Computed values

compound, symmetry, system, experiment, method, remark, result
BeZnTe2, #160, (0001) plane strained biaxially by +4.5%, -, DFT (LDA), -, volume 25.7 Å³ per atom
K2AcSbSe4, P2/m, -, -, PET-OMat-S (machine-learned potential), -, arithmetic mean of the Voigt and Reuss shear moduli 17.90 GPa; polycrystalline Young's modulus (Hill) 44.97 GPa; Poisson's ratio (Hill) 0.257; vL (polycrystal) 3.407 km/s; polycrystalline shear wave velocity 1.950 km/s; Debye characteristic temperature from elastic data 201.6 K
Sr2K2AsPO8, Amm2, -, -, MACE-MPA-0 (machine-learned potential), -, formation enthalpy -2.50 eV atom⁻¹
LuRuSn, #129, -, -, DFT (r2SCAN), -, D_calc 10.03 g/cc; average nearest-neighbor distance ⟨dNN⟩ 2.767 Å; a 4.466 Å; lattice parameter c 6.555 Å; mean distance d_avg of the 10 nearest atoms from the Lu site 3.075 Å
RbMgRhCl6, #149, -, -, PET-OMAD-S (machine-learned potential), -, volume 27.5 Å³ per atom
LaCu2SiAs, #107, -, -, BLYP, -, volume 19.2 Å³ per atom
CoP2O6, #162, -, CoP2O6 (C2/c): volume 11.84 Å³/atom (diffraction), PET-OMat-S (machine-learned potential), not the ground state, volume 9.0 Å³ per atom
damiaoite (PtIn2), -, (111) plane strained biaxially by -2.4%, "unstrained PtIn2 (cubic, Fm-3m): a = 6.366 Å; unstrained PtIn2 (damiaoite, Fm-3m): density 10.94 g/cm³", DFT (r2SCAN), -, a 6.367 Å; D_calc 10.95 g/cc; average nearest-neighbor distance ⟨dNN⟩ 2.742 Å; minimum first-shell distance around Pt 2.742 Å; longest Pt bond length in the first coordination shell 2.803 Å; relative change in the (111) interplanar spacing 2.883 %
Ga2SeTe2, #44, -, -, DFT-PBEsol, -, volume 28.9 Å³ per atom
PtRuCuAl, #131, -, -, HISS, -, calculated band gap 0.00 eV
HgZn3S2Te2, #156, -, -, Stillinger-Weber (force field), -, K0 85 GPa
C5N4, #161, -, -, rVV10, -, lowest optical-branch frequency at the BZ center (negative for an imaginary mode) 51.85 cm^-1
CsAgHgSe2, #119, -, -, PET-OMat-S+D3(BJ) (machine-learned potential), -, formation enthalpy -0.51 eV atom⁻¹
LaAuZnAl2, #119, -, -, r2SCAN+D4, -, volume 20.4 Å³ per atom
Cd3ZnSe4, I-42m, -, -, DFT-PBEsol, -, lowest optical-branch frequency at the BZ center (negative for an imaginary mode) 44.69 cm^-1
fluorite-type AuAl2, -, (001) plane strained biaxially by -1.2%, -, DFT (r2SCAN), without LO-TO splitting, highest optical phonon frequency at Γ 276 cm^-1